Ag2HgGeTe2S2 (C2) / HSE06+D3 / calculated band gap: 0.93 eV
tetragonal strontium magnesium tungstate / r2SCAN+U / net moment: 0.00 μB/atom
CoTi6N4 (Cmcm) / r2SCAN+rVV10 / ratio of the second-greatest to the greatest of the three principal plasma energies: 0.84 / share of sunlight that a flat surface absorbs: 42 % / transmittance of daylight through a film 10 nm thick: 27 % / plasmonic quality −ε1/ε2 at 633 nm: 0.06 / reflectance at 633 nm: 52 % / contrast of the reflectance between polarisations at 633 nm: 8 points
Ti6ON2 (P-31m) / DFT (r2SCAN) / resistivity at 300 K of a square wire 8 nm wide in r2SCAN, with any correction for spin-orbit coupling: 45.3 μΩ cm / Drude lifetime of the electrons at 300 K in r2SCAN, with any correction for spin-orbit coupling: 10.5 fs / phonon-limited resistivity at 77 K by Ziman's formula in r2SCAN, with any correction for spin-orbit coupling: 3.39 μΩ cm / plasma energy in r2SCAN, with any correction for spin-orbit coupling: 3.05 eV / rise of the phonon-limited resistivity with temperature at 300 K in r2SCAN, with any correction for spin-orbit coupling: 0.438 % per K / ratio of the highest to the lowest resistivity by direction in r2SCAN, with any correction for spin-orbit coupling: 1.78
magnesium rhodium sulfide MgRh2S4 (Fd-3m) / DFT (r2SCAN) / density: 4.60 g/cm³ / energy above competing phases: 31 meV/atom / cohesive energy: 4.37 eV/atom
dinickel germanide (P63/mmc) / DFT (r2SCAN) / calculated band gap: 0.00 eV
barium gold sulfide BaAu2S2 (I41/amd) / hybrid DFT (HSE06) / calculated band gap: 2.46 eV; vs lab value: band gap = 2.49 eV
copper sulfide Cu7S4 (Pnma) / Boltzmann equation in r2SCAN / mean width of the phonons, as a share of their frequency, in r2SCAN at 300 K: 14.7 %